WCo$_6$Ge (Fm-3m), (3 3 1) facet | r2SCAN | surface energy per unit area: 2.33 J/m²
Al$_{16}$O$_3$ (P3m1) | r²SCAN+rVV10 | magnetic moment per atom: 0.00 μB/atom
Ba$_2$Pa$_2$O$_7$ (Fd-3m) | r2SCAN | volume per atom: 17.8 Å3/atom
BiPtSe (P2$_1$3) | r2SCAN | calculated bandgap: 0.00 eV [experiment: BiPtSe (pyrite type): band gap 0 eV (a metal, no gap)]
Pb$_2$InTe$_2$I (Immm) | r²SCAN+rVV10 | magnetic moment per atom: 0.00 μB/atom
Zr$_{10}$C$_9$ (C2/c) | RPBE | energy of hydrogen adsorption with the revised Perdew–Burke–Ernzerhof (RPBE) functional: -0.97 eV
Hf2TeSe3 (C2/m) | HSE06 | calculated direct gap E$_g$^dir: 0.78 eV | calculated E$_g$ (with SOC): 0.53 eV
Ni$_2$Pt$_3$ (P-1), (0 0 1) facet, slab: large | r2SCAN | DFT-r2SCAN adsorption energy of atomic hydrogen: -0.36 eV | DFT-r2SCAN adsorption energy of atomic sulfur: -1.02 eV | r2SCAN-calculated ΔΔE_ads(H − S): 0.67 eV
Y$_2$Bi$_{12}$GeRuO$_{24}$ (R-3) | HSE06 | calculated E$_g$ (with SOC): 1.88 eV
Na$_2$InGaTe$_4$ (I-42m) | r²SCAN+rVV10 | compression modulus: 26 GPa
Ga$_2$Al$_2$GeSb$_2$Te (P2$_1$2$_1$2) | r²SCAN+rVV10 | density ρ: 4.79 g/cm^3 | decomposition energy ΔE$_d$ (compound minus competing phases): 13 meV atom⁻¹ | cohesive energy: 3.44 eV atom⁻¹
TaWN$_2$ (C2/m), He$_\text{i}$ | r2SCAN | single-atom helium binding energy in the host: -1.26 eV | relaxation volume of one He interstitial: 1.7 Å³ | total magnetic moment of the cell with one extra He atom relative to the pristine cell: 0.00 μB
Na$_{26}$YNb$_7$O$_{32}$ (P1) | r2SCAN | density ρ: 3.77 g/cm^3 | decomposition energy ΔE$_d$ (compound minus competing phases): 35 meV atom⁻¹ | cohesive energy: 4.89 eV atom⁻¹
ordered Sn$_{0.1}$Si$_{0.9}$ (I-4) | HSE06 | calculated bandgap: 1.12 eV
Ag$_8$Hg$_3$HfSn$_3$TcTe$_8$Se$_8$ (C2) | r²SCAN+rVV10 | compression modulus: 25 GPa
Zr3Ru12AlC4 (P4/mmm) | HSE06 | volume per atom: 13.1 Å3/atom
LuAcS$_3$ (Cmcm) | r²SCAN+rVV10 | calculated bandgap: 1.19 eV
Co$_2$Pt$_2$N (I4/mmm), (0 0 1) facet | r2SCAN | surface energy per unit area: 1.44 J/m²
LaC$_2$ (lanthanum carbide) (I4/mcm) | r2SCAN | volume per atom: 16.2 Å3/atom [experiment: LaC2 (I4/mmm): volume 16.95 Å³/atom (diffraction)]
Ba$_2$Ce(O$_2$)$_4$ (I-42m) | r2SCAN | magnetic moment per atom: 0.00 μB/atom
Tl3Cu7Mg16Al6Se32 (P-42m) | r²SCANh | calculated bandgap: 1.59 eV
ZnO (zinc(II) oxide) | HSE06 | magnetic moment per atom: 0.00 μB/atom [experiment: ZnO (P63mc): saturation moment per atom 0.0045 μB (298 K, defect-induced, 480 nm sputtered oxygen-tuned film; thicker films diamagnetic, SQUID magnetometry)]
PoO(TeO$_3$) (Pnma) | HSE06 | calculated bandgap: 3.89 eV
ScNiAl (P-62m) | r2SCAN | density ρ: 4.60 g/cm^3 | decomposition energy ΔE$_d$ (compound minus competing phases): 10 meV atom⁻¹ | cohesive energy: 4.73 eV atom⁻¹ | DOS(E$_F$): 0.78 per eV per atom